Calculated properties

CdZnS2 [#160] was studied in r2SCAN meta-GGA (remark: doubtful), where its mean lattice thermal conductivity at 300 K equals 7.057 W/(m K), its lattice thermal conductivity along the c axis at 300 K equals 5.534 W/(m K) and its mean lattice thermal conductivity at 300 K with a single isotope of each element equals 7.292 W/(m K).

Measurements on BaWO4 (I41/a) find a thermal conductivity of 3 W/(m K) (tetragonal), a thermal conductivity of 2.32 W/(m K) (in the basal plane, at 323 K, by the laser flash method, on a single crystal) and a thermal conductivity of 2.26 W/(m K) (along c, at 323 K, by the laser flash method, on a single crystal). Within PET-OMAD-S (machine-learned potential), scheelite-type BaWO4 [I41/a] is found to have a mean lattice thermal conductivity at 300 K of 2.042 W/(m K), a lattice thermal conductivity across the c axis at 300 K of 2.170 W/(m K), a lattice thermal conductivity along the c axis at 300 K of 1.784 W/(m K) and a mean lattice thermal conductivity at 300 K with a single isotope of each element of 2.047 W/(m K).

CuSi2P3 [Imm2] (-3% biaxial strain in the (100) plane) was studied in PET-OMAD-S (machine-learned potential), where its mean lattice thermal conductivity at 300 K equals 22.77 W/(m K) and its mean lattice thermal conductivity at 300 K with a single isotope of each element equals 23.14 W/(m K).

Within r2SCAN meta-GGA, Al3InSb4 [#215] is found to have a mean lattice thermal conductivity at 300 K of 22.07 W/(m K) and a mean lattice thermal conductivity at 300 K with a single isotope of each element of 22.42 W/(m K).

In experiments on AlP (cubic, F-43m) at ambient pressure, the thermal conductivity is 92 W/(m K). In experiments on AlP (zincblende, F-43m) at ambient pressure, the thermal conductivity is 0.9 W/(cm K). Within PET-MAD-S 1.6 (machine-learned potential), wurtzite aluminum monophosphide (at 1.5 GPa) is found to have a mean lattice thermal conductivity at 300 K of 119.8 W/(m K), a lattice thermal conductivity across the c axis at 300 K of 121.4 W/(m K), a lattice thermal conductivity along the c axis at 300 K of 116.7 W/(m K) and a mean lattice thermal conductivity at 300 K with a single isotope of each element of 119.8 W/(m K).

Experimentally, Si0.75Ge0.25 (alloy, amorphous) has a thermal conductivity of 0.76 W/(m K) (298 K, cross-plane, sputtered film). Within DFT (PBEsol), GeSi3 [P3m1] (at 8 GPa) (remark: doubtful: two programs disagree under PBEsol) is found to have a mean lattice thermal conductivity at 300 K of 53.48 W/(m K), a lattice thermal conductivity across the c axis at 300 K of 60.37 W/(m K), a lattice thermal conductivity along the c axis at 300 K of 39.72 W/(m K) and a mean lattice thermal conductivity at 300 K with a single isotope of each element of 59.31 W/(m K).

Within PET-OMat-S+D3(BJ) (machine-learned potential), InAl3P4 [#115] (at 2 GPa) is found to have a mean lattice thermal conductivity at 300 K of 26.20 W/(m K), a lattice thermal conductivity across the c axis at 300 K of 31.48 W/(m K), a lattice thermal conductivity along the c axis at 300 K of 15.64 W/(m K) and a mean lattice thermal conductivity at 300 K with a single isotope of each element of 26.25 W/(m K).

Within r2SCAN meta-GGA, CdHg2ZnTe4 [#160] (remark: doubtful) is found to have a mean lattice thermal conductivity at 300 K of 1.147 W/(m K), a lattice thermal conductivity along the c axis at 300 K of 0.817 W/(m K) and a mean lattice thermal conductivity at 300 K with a single isotope of each element of 1.155 W/(m K).